{"formula": "CsCl-type TlBr", "sg": "Pm3̄m, cubic", "experiment": "longitudinal speed of sound = 2.133 km/s (CsCl type, single crystal, 293 K, Hill average of single-crystal constants, ultrasonic pulse), transverse speed of sound = 1.096 km/s (CsCl type, single crystal, 298 K, Hill average of single-crystal constants, ultrasonic pulse), Debye temperature = 114 K (from elastic constants)", "xc": "BEEF-vdW", "longitudinal elastic wave velocity [km/s]": 1.95, "S-wave velocity VS [km/s]": 1.04, "Debye temp. [K]": 104}
{"formula": "marcasite-type RuSb₂", "experiment": "Debye temperature = 359 K (single crystal, calorimetric, specific heat)", "xc": "r2SCAN meta-GGA", "longitudinal elastic wave velocity [km/s]": 5.24, "S-wave velocity VS [km/s]": 3.15, "Debye temp. [K]": 370}
{"formula": "wurtzite ZnO", "experiment": "longitudinal speed of sound = 6.4 km/s (300 K), transverse speed of sound = 2.945 km/s (300 K), Debye temperature = 416 K (wurtzite, extrapolated to 0 K)", "xc": "vdW-DF3-opt2", "longitudinal elastic wave velocity [km/s]": 5.85, "S-wave velocity VS [km/s]": 2.69, "Debye temp. [K]": 393}
{"formula": "NaBrO₃", "sg": "P2₁3, cubic", "experiment": "longitudinal speed of sound = 3.945 km/s (cubic, single crystal, 300 K, Hill average of single-crystal constants, adiabatic, ultrasonic pulse), transverse speed of sound = 2.235 km/s (cubic, single crystal, 298 K, Hill average of single-crystal constants, adiabatic, ultrasonic pulse), Debye temperature = 217 K (from elastic constants, BrO3 counted as one unit)", "xc": "revTPSS", "longitudinal elastic wave velocity [km/s]": 3.76, "S-wave velocity VS [km/s]": 2.22, "Debye temp. [K]": 293}
{"formula": "intermetallic RuIn₃", "sg": "P4₂/mnm, tetragonal", "experiment": "Debye temperature = 258 K (single crystal, calorimetric, specific heat)", "xc": "r²SCAN+D3", "longitudinal elastic wave velocity [km/s]": 4.55, "S-wave velocity VS [km/s]": 2.58, "Debye temp. [K]": 302}
{"formula": "perovskite KTaO₃", "experiment": "Debye temperature = 594 K (cubic perovskite, from elastic constants)", "xc": "optB88-vdW", "longitudinal elastic wave velocity [km/s]": 7.28, "S-wave velocity VS [km/s]": 4.29, "Debye temp. [K]": 598}
{"formula": "α-Zr", "experiment": "longitudinal speed of sound = 4.65 km/s (polycrystal, 293 K), transverse speed of sound = 2250 m/s (hexagonal, 298 K), Debye temperature = 291 K (α (hcp))", "xc": "rVV10", "longitudinal elastic wave velocity [km/s]": 4.73, "S-wave velocity VS [km/s]": 2.36, "Debye temp. [K]": 273}
{"formula": "Rh", "sg": "Fm3̄m, cubic", "experiment": "longitudinal speed of sound = 6190 m/s, or 6.19 km/s (fcc, 293 K), transverse speed of sound = 3465 m/s, or 3.465 km/s (polycrystal, 293 K), Debye temperature = 500 K (fcc, calorimetric, low-temperature limit)", "xc": "rev-vdW-DF2", "longitudinal elastic wave velocity [km/s]": 6.28, "S-wave velocity VS [km/s]": 3.60, "Debye temp. [K]": 494}